Computed values

We ran PBEsol on Lu2FeCoC2 in Pmmm (+2.4% biaxial strain in the (100) plane) (remark: doubtful: the average over energy may be far from the value at the Fermi level itself, and can even change the other way) and found that its electronic density of states near the Fermi level (within about 0.2 eV) is 0.656 states/eV per atom. We ran HSE06@PBE on Bi₃SbSe₃Te₃ in Cm, #8 and found that its theoretical energy band gap is 0.8 eV. When Pb₂BiNbO₆ in Amm2, #38 is calculated with PBE (remark: doubtful), the theoretical energy band gap is 1.9 eV. We ran SevenNet-0 (machine-learned potential) on cubic perovskite BaTiO₃ (biaxial ε∥ = -1.5%, (110) plane) and found that its volume per atom is 13 Å³ per atom. In experiments on unstrained BaTiO3 (Pm-3m), the volume is 12.86 Å³/atom (diffraction). When Mo in Im3̄m, #229 is calculated with WC, the electronic density of states near the Fermi level (within about 0.2 eV) is 0.623 states/eV per atom and the ⟨vF⟩ is 8.040 10⁵ m/s. When orthorhombic epsilon-Ga₂O₃ is calculated with CHGNet 0.3.0 (machine-learned potential), the volume per atom is 11 Å³ per atom. Experimentally, Ga2O3 (C2/m) has a volume of 10.44 Å³/atom (273 K, diffraction). We ran r²SCAN on BaSnS₂ in P2₁/c, #14 (+1% uniaxial strain parallel to [010]) and found that its volume per atom is 30 Å³ per atom. In the lab, unstrained BaSnS2 (P21/c) shows a volume of 28.57 Å³/atom (diffraction). When TaSnTe4 in P-6m2 is calculated with r2SCAN+rVV10 (remark: doubtful: it includes the strain energy of another functional's geometry), the E_f is -0.1 eV/atom. We ran PBEsol on Pt₃Ni₃GeSi₅ in Pm, #6 ([010], [001] shear strain component = +3.6%) and found that its total energy per atom referenced to zero strain is 5.362 meV per atom and its shear stress τ is 3.651 GPa. We ran PBE on InFeNiO4 in R3m (remark: doubtful) and found that its electronic density of states near the Fermi level (within about 0.2 eV) is 0.843 states/eV per atom and its largest on-site spin moment is 3.610 μ_B. When Ga₂TeSe in R3m, #160 is calculated with GW (G0W0 from PBEsol), the theoretical minimum direct band gap is 1.011 eV. In the lab, GaTe0.5Se0.5 (alloy, monoclinic, C2/m) shows a band gap of 1.8 eV (nanostructure, photoluminescence). When PtSiCSn in P3m1, #156 (under 3 GPa pressure) is calculated with LDA, the theoretical energy band gap is 0.0 eV.